{"formula": "Li4H3O3Br", "sg": "P21/m", "xc": "GGA-PBE", "enthalpy of formation [eV per atom]": -1.61}
{"formula": "rhombohedral TiSiC₂", "sg": "R3m", "case": "biaxially strained by -2% in the (0001) plane", "xc": "GGA-PBEsol", "total (electronic + ionic) dielectric constant": 20.3}
{"formula": "4H-Ge", "sg": "P63/mmc", "case": "+2% biaxial strain in the (0001) plane", "xc": "PW91", "computed band-gap energy [eV]": 0.00}
{"formula": "orthorhombic TaRuP₂ (tantalum ruthenium phosphide)", "sg": "Pmm2", "xc": "PET-MAD-S 1.6 (machine-learned potential)", "compression modulus [GPa]": 201}
{"formula": "trigonal InGaAlN₃ (indium gallium aluminum nitride)", "sg": "P3m1", "case": "biaxially strained by -2.25% in the (0001) plane", "xc": "DFT-LDA", "CBM effective mass [m_0]": 0.14}
{"formula": "orthorhombic Pd₅NiGe₃ (palladium nickel germanide)", "sg": "Amm2", "case": "biaxially strained by -2.4% in the (001) plane", "xc": "r²SCAN", "lattice parameter a [Å]": 3.444, "lattice parameter b [Å]": 11.17, "cell parameter along the c axis [Å]": 6.697, "mass per unit volume [g cm⁻³]": 10.43, "mean nearest-neighbour distance [Å]": 2.445, "minimum distance from Ni to its nearest neighbors [Å]": 2.378}
{"formula": "rhombohedral Ni₃Fe intermetallic", "sg": "R3̄m", "case": "at 3 gigapascals", "xc": "GGA-PBEsol", "volume [Å3/atom]": 10.4, "observed": "Ni3Fe (Pm-3m) at ambient pressure: volume = 11.14 Å³/atom (diffraction)"}
{"formula": "tetragonal Y₂O₂Te", "sg": "I4/mmm", "case": "biaxially strained by +1% in the (001) plane", "xc": "HSE06@PBE", "computed band-gap energy [eV]": 1.73}
{"formula": "orthorhombic SrTiO₃ (strontium titanium oxide)", "sg": "Amm2", "case": "uniaxial strain ε = +1.5% along [001]", "xc": "r²SCAN", "volume [Å3/atom]": 12.1, "observed": "unstrained SrTiO3 (Pm-3m): volume = 11.91 Å³/atom (diffraction)"}
{"formula": "monoclinic MgMo₄Al intermetallic", "sg": "C2/m", "case": "biaxially strained by +1.2% in the (001) plane", "xc": "PBE+SOC", "DOS near EF (about ±0.2 eV) [states/eV per atom]": 0.778}
{"formula": "monoclinic SrSnS₂ (strontium tin sulfide)", "sg": "P2₁/c", "xc": "GGA-PBEsol", "compression modulus [GPa]": 36}
{"formula": "monoclinic CsH₂PO₄", "sg": "P2₁/m", "case": "biaxially strained by +1.5% in the (001) plane", "xc": "HSE06@PBE", "computed band-gap energy [eV]": 6.78}
{"formula": "tetragonal Fe₂Co₂PtNi intermetallic", "sg": "P4mm", "case": "biaxially strained by -2.4% in the (001) plane", "xc": "GGA-PBE", "volume [Å3/atom]": 12.0}
{"formula": "orthorhombic MoGeSi", "sg": "Cmcm", "case": "biaxially strained by +1% in the (010) plane", "xc": "GGA-PBEsol", "remark": "doubtful", "DOS near EF (about ±0.2 eV) [states/eV per atom]": 0.133}
{"formula": "monoclinic SnGeSb₄Se₈", "sg": "Cm", "case": "biaxially strained by +1.5% in the (010) plane", "xc": "PET-OMat-S (machine-learned potential)", "energy difference ΔE with respect to the unstrained lattice [meV/atom]": 1.763, "direction-averaged in-plane stress σip (positive for tension) [GPa]": 0.145}
{"formula": "nitratine (NaNO₃)", "case": "uniaxial strain ε = -1% along [112̄0]", "xc": "r²SCAN", "energy difference ΔE with respect to the unstrained lattice [meV/atom]": 0.190, "uniaxial stress σ (positive in tension) [GPa]": -0.418}
{"formula": "trigonal LiTiTe₂ (lithium titanium telluride)", "sg": "P3̄m1", "xc": "revPBE", "DOS near EF (about ±0.2 eV) [states/eV per atom]": 0.473, "avg. Fermi velocity vF [10⁵ m/s]": 3.020, "spin polarisation near the Fermi level [%]": 20.22, "maximum local spin moment [μ_B]": 0.552}
{"formula": "1T-HfSe₂", "sg": "P3̄m1", "case": "biaxially strained by -1% in the (0001) plane", "xc": "r2SCAN+rVV10", "volume [Å3/atom]": 24.8}
{"formula": "trigonal Zr₂CN", "sg": "P3m1", "xc": "r²SCAN", "mass per unit volume [g cm⁻³]": 6.869, "mean nearest-neighbour distance [Å]": 2.306, "lattice parameter a [Å]": 3.292, "cell parameter along the c axis [Å]": 16.11}
{"formula": "tetragonal TlGaBi₂ intermetallic", "sg": "P4/mmm", "xc": "GGA-PBEsol", "enthalpy of formation [eV per atom]": 0.04}
{"formula": "rhombohedral Ba₃GdRhO₆ (barium gadolinium rhodium oxide)", "sg": "R3̄c", "xc": "PBE+U", "net magnetic moment μ [μB/atom]": 0.64}
{"formula": "orthorhombic Ni₃Au₂Cd₃ intermetallic", "sg": "Pmmm", "case": "biaxially strained by +1.6% in the (001) plane", "xc": "PET-OMAD-S (machine-learned potential)", "remark": "without LO-TO splitting", "ω_max(Γ) [cm^-1]": 203}
{"formula": "tetragonal Ca₂AuAgSb₄ (calcium gold silver antimonide)", "sg": "P4̄m2", "xc": "r²SCAN", "volume [Å3/atom]": 25.3}
{"formula": "orthorhombic Sn₂ZrTiO₆ (tin zirconium titanium oxide)", "sg": "Pmm2", "case": "+3% [001] uniaxial strain, lateral dimensions fixed", "xc": "HSE03", "remark": "doubtful: the step to a band edge, which was taken from another method's bands, may not hold here", "computed band-gap energy [eV]": 2.65}
{"formula": "rock-salt TiN", "sg": "Fm-3m", "xc": "rSCAN", "volume [Å3/atom]": 9.5, "observed": "volume = 9.49 Å³/atom (diffraction)"}
{"formula": "hexagonal BaMnO₃ (barium manganese oxide)", "sg": "P6₃mc", "xc": "GGA-PBEsol", "maximum local spin moment [μ_B]": 2.687, "observed": "BaMnO3 (hexagonal, P63/mmc): ordered moment = 3 μB (for Mn, 1.8 K)"}
{"formula": "tetragonal Sr₂ZrTiO₆ (strontium zirconium titanium oxide)", "sg": "P4/mmm", "case": "at 1.5 gigapascals", "xc": "WC", "CBM effective mass [m_0]": 0.58}
{"formula": "Zr3GeO8", "sg": "I-42m", "case": "+1.6% biaxial strain in the (001) plane, other dimensions held", "xc": "rigid-ion Morse (force field)", "energy difference ΔE with respect to the unstrained lattice [meV/atom]": 11.24, "direction-averaged in-plane stress σip (positive for tension) [GPa]": 9.769}
{"formula": "orthorhombic Ta₃Si₅ (tantalum silicide)", "sg": "Pmmm", "case": "lattice fixed to that of Ta₃As₅", "xc": "optB86b-vdW", "computed band-gap energy [eV]": 0.00}
{"formula": "orthorhombic BaSrHf₂O₆ (barium strontium hafnium oxide)", "sg": "Imm2", "xc": "mBJ", "computed direct band gap [eV]": 5.460}
{"formula": "GeSiS4", "sg": "I-4", "xc": "MACE-MPA-0+D3(BJ) (machine-learned potential)", "shear modulus (VRH average) [GPa]": 20.45, "polycrystalline Young's modulus (Hill) [GPa]": 50.47, "elastic stiffness c11 [GPa]": 56.07, "elastic stiffness c12 [GPa]": 5.53, "elastic stiffness c13 [GPa]": 28.71, "elastic stiffness c33 [GPa]": 55.99}
{"formula": "tetragonal CaZrPt₆B (calcium zirconium platinum boride)", "sg": "P4mm", "xc": "PET-OMat-S (machine-learned potential)", "volume [Å3/atom]": 16.3}